Calculated properties

[DFT-PBEsol] Al4As3Sb [#156], neutral Al-on-As antisite defect (site 4 of 6), supercell size: 64 atoms (remark: doubtful): theoretical largest spacing between adjacent energy levels near the Fermi level = 0.336 eV
[HSE06+D3(BJ)] Hg2TeBr3 [#14], neutral Hg vacancy (4-fold site), supercell size: 24 atoms: theoretical largest spacing between adjacent energy levels near the Fermi level = 2.134 eV, theoretical highest occupied to lowest unoccupied eigenvalue gap = 2.134 eV [lab value: undoped Hg2TeBr3 (P21/c): band gap = 2.03 eV (optical absorption edge)]
[HISS] MnPdO4 [P-1]: theoretical largest spacing between adjacent energy levels near the Fermi level = 2.153 eV, theoretical highest occupied to lowest unoccupied eigenvalue gap = 2.153 eV, largest local magnetic moment (spin contribution) = 2.687 μB
[DFT-HSE06] Sc2InAl2N5 [#107], substitutional Y on the Sc site (site 2 of 2), sublattice concentration 1/10 (remark: doubtful: the cells may differ in a second way, such as a distortion that only some of them made, so their differences needn't come from the stated change): theoretical largest spacing between adjacent energy levels near the Fermi level = 2.022 eV, theoretical highest occupied to lowest unoccupied eigenvalue gap = 2.022 eV
[DFT-HSE06] hexagonal bismuth phosphate [#152], substitutional Si on the P site, sublattice concentration 1/6: theoretical largest spacing between adjacent energy levels near the Fermi level = 5.048 eV, theoretical highest occupied to lowest unoccupied eigenvalue gap = 0.000 eV, net μ_spin per cell = 1 μB, largest local magnetic moment (spin contribution) = 0.154 μB [lab value: undoped BiPO4 (phase not stated): band gap = 3.85 eV]
[PBEsol+U] pseudowollastonite-type strontium metasilicate, substitutional Se on the Si site (site 2 of 2), sublattice concentration 1/6: theoretical largest spacing between adjacent energy levels near the Fermi level = 2.410 eV, theoretical highest occupied to lowest unoccupied eigenvalue gap = 2.410 eV
[BEEF-vdW] paraelectric SbSI [Pnma]: theoretical largest spacing between adjacent energy levels near the Fermi level = 1.704 eV, theoretical highest occupied to lowest unoccupied eigenvalue gap = 1.704 eV [lab value: band gap = 1.88 eV]
[DFT-HSE06] GaAl3N4 [P-4m2]: theoretical largest spacing between adjacent energy levels near the Fermi level = 4.480 eV, theoretical highest occupied to lowest unoccupied eigenvalue gap = 4.480 eV [lab value: Al0.75Ga0.25N (alloy, wurtzite, P63mc): band gap = 5.25 eV (film, 300 K, deep-UV photoluminescence)]
[DFT-HSE06] Cd3Zn5S4Te4 [#156]: theoretical largest spacing between adjacent energy levels near the Fermi level = 0.635 eV, theoretical highest occupied to lowest unoccupied eigenvalue gap = 0.635 eV
[SCAN0] K2CaCdSb2 [P-4m2], Bi substituting for Cd, 1 in 4 (remark: doubtful): theoretical largest spacing between adjacent energy levels near the Fermi level = 0.907 eV, theoretical highest occupied to lowest unoccupied eigenvalue gap = 0.907 eV
[DFT-HSE06] Li2PdTeO6 [#146], substitutional As on the Te site, sublattice concentration 1/4: theoretical largest spacing between adjacent energy levels near the Fermi level = 2.843 eV, theoretical highest occupied to lowest unoccupied eigenvalue gap = 0.399 eV, net μ_spin per cell = 1 μB, largest local magnetic moment (spin contribution) = 0.121 μB
[BLYP+U] Zn4SSe3 [P-4m2]: theoretical largest spacing between adjacent energy levels near the Fermi level = 1.105 eV, theoretical highest occupied to lowest unoccupied eigenvalue gap = 1.105 eV
[DSH] In3GaAl4P8 [#156], neutral P vacancy (site 8 of 8), supercell size: 48 atoms: theoretical largest spacing between adjacent energy levels near the Fermi level = 0.800 eV, theoretical highest occupied to lowest unoccupied eigenvalue gap = 0.000 eV, net μ_spin per cell = 1 μB, largest local magnetic moment (spin contribution) = 0.076 μB
[r2SCAN+D3(BJ)] O1-nickel dioxide [#164], substitutional Zr on the Ni site, sublattice concentration 1/9 (remark: doubtful): theoretical largest spacing between adjacent energy levels near the Fermi level = 0.861 eV, theoretical highest occupied to lowest unoccupied eigenvalue gap = 0.861 eV
[rVV10] Ga8TeSe5S2 [#156], neutral Se interstitial, supercell size: 48 atoms: theoretical largest spacing between adjacent energy levels near the Fermi level = 0.233 eV, theoretical highest occupied to lowest unoccupied eigenvalue gap = 0.233 eV
[DD-RSH-CAM] benitoite-type BaSi4O9, substitutional W on the Si site (4-fold site), sublattice concentration 1/8 (remark: doubtful): theoretical largest spacing between adjacent energy levels near the Fermi level = 5.167 eV
[DFT-r2SCAN] La4NS3Cl3 [#186], substitutional P on the N site, sublattice concentration 1/4: theoretical largest spacing between adjacent energy levels near the Fermi level = 2.663 eV, theoretical highest occupied to lowest unoccupied eigenvalue gap = 2.663 eV
[LC-ωPBE] tetracalcium trialuminate (Ca4Al6O13) [#217], substitutional Ti on the Al site, sublattice concentration 1/12 (remark: doubtful): theoretical largest spacing between adjacent energy levels near the Fermi level = 7.007 eV
[revM06] YSc2In3N6 [#25]: theoretical largest spacing between adjacent energy levels near the Fermi level = 4.218 eV, theoretical highest occupied to lowest unoccupied eigenvalue gap = 4.218 eV
[DFT-HSE06] MgO2 [Pa-3], Ir substituting for Mg, 1 in 8: theoretical largest spacing between adjacent energy levels near the Fermi level = 2.744 eV, theoretical highest occupied to lowest unoccupied eigenvalue gap = 0.000 eV, net μ_spin per cell = 1 μB, largest local magnetic moment (spin contribution) = 0.082 μB [lab value: MgO2 (Pa-3): optical gap = 4.41 eV (nanostructure, UV-Vis absorption)]
[DFT-r2SCAN] Zn3MoN4 [Pmn21]: theoretical largest spacing between adjacent energy levels near the Fermi level = 2.450 eV, theoretical highest occupied to lowest unoccupied eigenvalue gap = 2.450 eV
[r2SCAN+rVV10] Rb2CoSe2 [#72], substitutional Mn on the Co site, sublattice concentration 1/6 (remark: not the ground state): theoretical largest spacing between adjacent energy levels near the Fermi level = 1.055 eV, theoretical highest occupied to lowest unoccupied eigenvalue gap = 1.055 eV
[mTASK] skippenite (Bi2Se2Te) [#166], substitutional Lu on the Bi site, 12.5% Lu-doped: theoretical largest spacing between adjacent energy levels near the Fermi level = 1.865 eV, theoretical highest occupied to lowest unoccupied eigenvalue gap = 1.865 eV [lab value: undoped Bi2Se2Te (alloy, R-3m): band gap = 0.25 eV (ARPES at 10-80 K)]
[DFT-HSE06] periclase (magnesium oxide): theoretical largest spacing between adjacent energy levels near the Fermi level = 6.596 eV, theoretical highest occupied to lowest unoccupied eigenvalue gap = 6.596 eV [lab value: band gap = 7.8 eV]
[DFT-HSE06] Cd3Zn2S4Te [#44], neutral Te-on-Zn antisite defect (next to 4 S), supercell size: 30 atoms: theoretical largest spacing between adjacent energy levels near the Fermi level = 1.539 eV, theoretical highest occupied to lowest unoccupied eigenvalue gap = 1.539 eV
[DFT-HSE06] BeCdGe2As4 [#82], substitutional Si on the Ge site (site 1 of 2), sublattice concentration 1/10: theoretical largest spacing between adjacent energy levels near the Fermi level = 1.119 eV, theoretical highest occupied to lowest unoccupied eigenvalue gap = 1.119 eV
[DFT (LDA)] Sb2SSeI2 [#6]: theoretical largest spacing between adjacent energy levels near the Fermi level = 0.763 eV, theoretical highest occupied to lowest unoccupied eigenvalue gap = 0.763 eV
[DFT-HSE06] Li3ScB2O6 [P21/c], Si substituting for B, 1 in 8: theoretical largest spacing between adjacent energy levels near the Fermi level = 4.189 eV, theoretical highest occupied to lowest unoccupied eigenvalue gap = 2.087 eV, net μ_spin per cell = 1 μB, largest local magnetic moment (spin contribution) = 0.185 μB
[DFT-PBEsol] FrNa2AsS4 [#121], substitutional P on the S site, sublattice concentration 1/16 (remark: doubtful): theoretical largest spacing between adjacent energy levels near the Fermi level = 0.895 eV
[DFT-HSE06] MgV4O10 [#2] (remark: doubtful): theoretical largest spacing between adjacent energy levels near the Fermi level = 2.554 eV
[ωB97X] ferric arsenate (FeAsO4) [#31], substitutional Pb on the Fe site, sublattice concentration 1/4 (remark: not the ground state): theoretical largest spacing between adjacent energy levels near the Fermi level = 4.667 eV, theoretical highest occupied to lowest unoccupied eigenvalue gap = 4.667 eV, net μ_spin per cell = 14 μB, largest local magnetic moment (spin contribution) = 4.239 μB
[DFT-HSE06] Li4Sr3Si2N6 [#12], substitutional O on the N site (7-fold site), sublattice concentration 1/18: theoretical largest spacing between adjacent energy levels near the Fermi level = 3.046 eV, theoretical highest occupied to lowest unoccupied eigenvalue gap = 0.000 eV